## PbMgSSe in R3m
WC results
hole mass (harmonic mean over directions): 0.631 m_e

## AgMnF3 in No. 221
PBE results
remark: not the ground state; doubtful: it includes the strain energy of another functional's geometry
energy of formation: -1.74 eV per atom

## monoclinic Ta<sub>4</sub>NbVC<sub>4</sub> in #12
PBE results
energy of formation: -0.61 eV per atom

## SnIn<sub>2</sub>Se<sub>4</sub>, 2D sheet
PET-OMat-S (machine-learned potential) results
remark: doubtful: it includes the strain energy of another functional's geometry
energy of formation: -0.47 eV per atom

## trigonal HfSn<sub>3</sub>S<sub>2</sub>Se<sub>6</sub> in #156, +1.6% biaxial strain in the (0001) plane
SevenNet-l3i5+D3(BJ) (machine-learned potential) results
volume: 25.2 Å³ per atom

## monoclinic YInGaN<sub>3</sub> in #12
PBEsol results
calculated smallest direct gap: 0.893 eV

## orthorhombic ordered Ta<sub>0.25</sub>Nb<sub>0.75</sub>P in #25, +2.4% biaxial strain in the (010) plane, other dimensions held
PBEsol results
remark: doubtful: the k-mesh, or the interpolation on it, may be too coarse
density of states within about 0.2 eV of the Fermi level: 0.134 states/eV per atom

## orthorhombic ZnSnPAs in #25, +1% uniaxial strain along [010]
PBE results
remark: without LO-TO splitting
top optical phonon: 298 cm⁻¹

## rhombohedral CdTi<sub>2</sub>GeO<sub>6</sub> in #146
PBE results
energy of formation: -2.24 eV per atom

## MoS<sub>2</sub>, 2D sheet, +0.8% biaxial strain in its plane
HSE06 results
calculated band gap: 2.20 eV

## tetragonal RbKMg<sub>2</sub>F<sub>6</sub> in #123
HSE06@PBE results
calculated smallest direct gap: 9.765 eV

## tetragonal La<sub>2</sub>S<sub>2</sub>Te in #139, at 2 GPa
PBE+D3 results
hole mass (harmonic mean over directions): 0.343 m_e

## cubic Ti<sub>2</sub>MnOs in #225
PBEsol results
density of states within about 0.2 eV of the Fermi level: 0.670 states/eV per atom
mean Fermi velocity: 4.214 10⁵ m/s
spin polarisation near the Fermi level: -29.51 %
largest spin moment on one atom: 0.714 μB

## orthorhombic MnS in #36, +0.75% uniaxial strain along [100]
PBEsol results
net moment: 0.00 μB per atom

## In2Ga2N3As in Pm, +0.75% uniaxial strain along [100]
PBE results
volume: 16.6 Å³ per atom

## orthorhombic LaZn<sub>2</sub> in #74
PBEsol results
volume: 21.1 Å³ per atom
observed: volume 23.00 Å³/atom (diffraction)

## TiCo in Pm-3m, -1.5% biaxial strain in the (001) plane
LDA results
remark: not the ground state
volume: 12.2 Å³ per atom

## hexagonal close-packed Y, -1.2% biaxial strain in the (0001) plane
r2SCAN results
remark: without LO-TO splitting
top optical phonon: 156 cm⁻¹

## tetragonal Zn<sub>4</sub>SnSiO<sub>8</sub> in #82
LDA results
mean electron mass: 0.27 electron masses

## hexagonal NaLiBa<sub>2</sub>As<sub>2</sub> in #189, -3% biaxial strain in the (10-10) plane
PBE results
mean electron mass: 0.21 electron masses

## Sr4RhNbO8 in C2/m
MACE-MPA-0 (machine-learned potential) results
energy of formation: -2.62 eV per atom

## orthorhombic IrMoO<sub>5</sub> in #51
MS2 results
density of states within about 0.4 eV of the Fermi level: 0.351 states/eV per atom

## rhombohedral Cd<sub>2</sub>NiWO<sub>6</sub> in #148
PBE+U results
largest spin moment on one atom: 1.800 μB

## Al2NP in P3m1
B3LYP results
calculated smallest direct gap: 0.797 eV